At the PBEsol level, Hg3ZnSeTe3 (Cm) shows a volume of 31.3 Å3/atom.
According to AM05, rock-salt zinc monoxide (Fm-3m) (-1% [001] uniaxial strain) has a volume of 9.6 Å3/atom. In experiments on unstrained ZnO (P63mc), the volume is 11.90 Å³/atom (298 K, diffraction).